{"formula": "LaSbSc", "sg": "I4/mmm, tetragonal", "xc": "DFT (r2SCAN)", "average volume per atom [A^3/atom]": 29}
{"formula": "chalcopyrite zinc silicon phosphide", "sg": "I-42d, tetragonal", "xc": "DFT (r2SCAN)", "average volume per atom [A^3/atom]": 19}
{"formula": "half-Heusler CdLiP", "xc": "hybrid DFT (HSE06)", "average volume per atom [A^3/atom]": 19}
{"formula": "LiInSi2As4", "sg": "Pc", "xc": "r2SCAN+rVV10", "average volume per atom [A^3/atom]": 23}
{"formula": "langasite", "sg": "P3, trigonal", "xc": "DFT (r2SCAN)", "average volume per atom [A^3/atom]": 13}
{"formula": "Ba2CuN2", "sg": "I4/mmm, tetragonal", "xc": "DFT-PBE", "average volume per atom [A^3/atom]": 22}
{"formula": "La3Zn", "sg": "Pm-3m, cubic", "xc": "r2SCANh", "average volume per atom [A^3/atom]": 31}
{"formula": "LiLuS2", "sg": "R-3m, rhombohedral", "xc": "hybrid DFT (HSE06)", "average volume per atom [A^3/atom]": 19}
{"formula": "CaNd3ON3", "sg": "P4/mmm", "xc": "DFT (r2SCAN)", "average volume per atom [A^3/atom]": 16}
{"formula": "nitryl chloride", "sg": "P21, monoclinic", "xc": "r2SCAN+rVV10", "average volume per atom [A^3/atom]": 17}
{"formula": "N3NaTi2", "sg": "Cmc21, orthorhombic", "xc": "DFT (r2SCAN)", "average volume per atom [A^3/atom]": 13}
{"formula": "PrYCl6", "sg": "P-6", "xc": "DFT (r2SCAN)", "average volume per atom [A^3/atom]": 25}
{"formula": "Ga5SbP4", "sg": "Cm", "xc": "hybrid DFT (HSE06)", "average volume per atom [A^3/atom]": 22}
{"formula": "MgSnP2", "sg": "P-4m2", "xc": "DFT (r2SCAN)", "average volume per atom [A^3/atom]": 25}
{"formula": "Pt3SiY4", "sg": "Pmn21, orthorhombic", "xc": "DFT (r2SCAN)", "average volume per atom [A^3/atom]": 22}
{"formula": "tellurium diiodide", "sg": "C2/m, monoclinic", "xc": "r2SCAN+rVV10", "average volume per atom [A^3/atom]": 40}
{"formula": "AlBCaO4", "sg": "Ccc2, orthorhombic", "xc": "DFT (r2SCAN)", "average volume per atom [A^3/atom]": 13, "experimental value": "volume 12.89 Å³/atom (diffraction)"}
{"formula": "Ba2CoCrO6", "sg": "Fm-3m, cubic", "xc": "r2SCAN+U", "average volume per atom [A^3/atom]": 12}
{"formula": "I2NbS2", "sg": "C2/m, monoclinic", "xc": "r2SCAN+D4", "average volume per atom [A^3/atom]": 30}
{"formula": "RaAu", "sg": "P63/mmc", "xc": "DFT (r2SCAN)", "average volume per atom [A^3/atom]": 40}
{"formula": "AgCs2I", "sg": "Fm-3m, cubic", "xc": "r2SCAN+rVV10", "average volume per atom [A^3/atom]": 45}
{"formula": "Y2PtP", "sg": "P63/mmc", "xc": "DFT (r2SCAN)", "average volume per atom [A^3/atom]": 23}
{"formula": "CuWO2(AsO4)", "sg": "Pnma", "xc": "DFT (r2SCAN)", "average volume per atom [A^3/atom]": 14}
{"formula": "O4SbTa", "sg": "C2/c, monoclinic", "xc": "r2SCAN+rVV10", "average volume per atom [A^3/atom]": 13, "experimental value": "O4SbTa (Pnna): volume 13.37 Å³/atom (diffraction)"}